DFT results

[r²SCAN] TiMn2 (space group P63/mmc), +1.2% biaxial strain in the (0001) plane: magnetic moment = 1.6 Bohr magnetons per atom
[GGA-PBEsol] RuCoRh (space group I4mm) (remark: doubtful): magnetic moment = 0.2 Bohr magnetons per atom
[GGA-PBE] BiVO2Se2 (space group Cmmm), on the lattice of BiTaO2Se2: magnetic moment = 0.1 Bohr magnetons per atom
[GGA-PBEsol] manganese bromide MnBr2, nanosheet (remark: not the ground state): magnetic moment = 1.7 Bohr magnetons per atom
[BLYP] intermetallic PtNi5 (space group #65), +2% uniaxial strain along [001], other dimensions held: magnetic moment = 0.6 Bohr magnetons per atom
[PBE+U] FeZnS3O8 (space group #5): magnetic moment = 0.0 Bohr magnetons per atom
[GGA-PBEsol] ferberite (FeWO4) (space group P2/c), +2% uniaxial strain along [001]: magnetic moment = 0.7 Bohr magnetons per atom
[r²SCAN] magnesium silver vanadium oxide MgAg5VO6 (space group #163): magnetic moment = 0.0 Bohr magnetons per atom
[RPBE] beta-FeB (space group #62): magnetic moment = 0.6 Bohr magnetons per atom [observed: saturation moment per atom = 0.56 μB (extrapolated to 0 K)]
[GGA-PBEsol] titanium indium oxide TiIn3O6 (space group #146): magnetic moment = 0.0 Bohr magnetons per atom
[PBE+U] sodium chromium iron oxide Na2CrFeO4 (space group #74): magnetic moment = 0.0 Bohr magnetons per atom
[GGA-PBE] L21 Co2FeAl: magnetic moment = 1.2 Bohr magnetons per atom [observed: saturation moment per atom = 1.317 μB]
[r²SCAN] Heusler FeCo2Si: magnetic moment = 1.5 Bohr magnetons per atom [observed: saturation moment per atom = 1.468 μB]
[r²SCAN] B2 ZrCo (space group Pm-3m): magnetic moment = 0.5 Bohr magnetons per atom
[rSCAN] lanthanum iron silicide LaFe3Si2 (space group #191), -1.2% biaxial strain in the (0001) plane: magnetic moment = 0.0 Bohr magnetons per atom
[r²SCAN] rubidium magnesium iron fluoride Rb2MgFe3F12 (space group #12): magnetic moment = 0.2 Bohr magnetons per atom